DFT results

Compound & Space group & Case & Method & Volume [Å³ per atom] & experiment \\
\hline
Ga2AlP2Sb & Cm & - & AM05 & 23 & - \\
CdSiP2 chalcopyrite & - & - & HSE06 & 21 & - \\
BeCu2Cl4 (beryllium copper chloride) & I-42m & - & r2SCAN+rVV10 & 19 & - \\
Hg3MgS2Te2 & R3m & under biaxial strain of -1% in the (0001) plane & MACE-MPA-0 (machine-learned potential) & 31 & - \\
ZrPd2O6 (zirconium palladium oxide) & P-31m & - & vdW-DF-cx & 11 & - \\
La3CuGe3 (lanthanum copper germanide) & Imm2 & - & HISS & 25 & - \\
Ca2ZnAsSb & Cmc21 & - & LDA & 24 & - \\
Y4ZrAl5 & P4/mmm & - & r2SCAN & 23 & - \\
ordered Mg0.5Cd0.5S & I-42d & - & vdW-DF & 26 & - \\
intermetallic Ti3WRu4 & Pmmm & - & r2SCAN & 15 & - \\
Ag2SrGeSi & Fmm2 & - & PET-OMAD-S (machine-learned potential) & 20 & - \\
La6Sb2AsTe3 & C2/m & - & PET-MAD-S 1.6 (machine-learned potential) & 34 & - \\
intermetallic Ni2AuGa & P4/mmm & under biaxial strain of +2.4% in the (001) plane & r2SCAN & 13 & - \\
intermetallic Ti3Mg2 & R-3m & under biaxial strain of -1.6% in the (0001) plane & r2SCAN+D3(BJ) & 18 & - \\
chalcopyrite AlCuTe2 & - & under biaxial strain of -3% in the (100) plane & r2SCAN0 & 26 & - \\
intermetallic ZrWMo2 & Fm-3m & - & r2SCAN & 17 & - \\
MgY3N (magnesium yttrium nitride) & Pm-3m & - & TM & 23 & - \\
MoGeO2 & C2/m & -2% biaxial strain in the (010) plane & HSE06 & 11 & - \\
ordered ScAl0.5Ga0.5 & P4/mmm & - & SG4 & 19 & - \\
intermetallic Y2PtPd & Fm-3m & - & PBEsol & 21 & - \\
InGaAs2 & Pmc21 & - & r2SCAN & 26 & - \\
intermetallic VW2 & I4/mmm & - & MACE-MPA-0 (machine-learned potential) & 15 & - \\
SnSc4N2S & P-6m2 & - & PBEsol & 15 & - \\
TiFeO3 & Amm2 & - & HSE06 & 12 & TiFeO3 (R-3): volume 10.53 Å³/atom (diffraction) \\